First-principles data

We ran PBE+D3 on Nd2Zr2O7 (Fd-3m) and found that its cell parameter a is 10.703 angstrom. As measured, it has a = 10.661 Å (pyrochlore).
We ran BEEF-vdW on spinel LiTi2O4 and found that its cell parameter a is 8.463 angstrom. In experiments on it, a = 8.405 Å (spinel, 300 K).
When cubic rubidium sulphide is calculated with optB88-vdW, the cell parameter a is 7.720 angstrom. Measurements on it find a = 7.64 Å (CaF2 type (C1)).
We ran r²SCAN+D3 on LaPdBi (F-43m) and found that its cell parameter a is 6.883 angstrom. When it is measured, a = 6.82 Å.
We ran r²SCAN+D3 on Tl2Hg3S4 (C2/c) and found that its cell parameter a is 11.583 angstrom, its cell parameter along the b axis is 6.729 angstrom, its lattice parameter c is 13.071 angstrom and its interaxial angle β is 114.75 °.
We ran revPBE+D3 on trigonal Se (P3221) and found that its cell parameter a is 3.965 angstrom and its lattice parameter c is 5.146 angstrom. In the lab, Se (P3221) shows a = 4.36, c = 4.96 Å (γ).
When post-perovskite calcium iridate is calculated with DFT-r2SCAN, the cell parameter a is 3.170 angstrom, the cell parameter along the b axis is 9.778 angstrom and the lattice parameter c is 7.288 angstrom. In the lab, CaIrO3 (Cmcm) shows a = 3.147, b = 9.866, c = 7.302 Å (diffraction, on the paper's own axes).
When cubic CABB is calculated with r²SCAN+rVV10, the cell parameter a is 11.236 angstrom. When it is measured, a = 11.25 Å (cubic double perovskite, powder X-ray diffraction).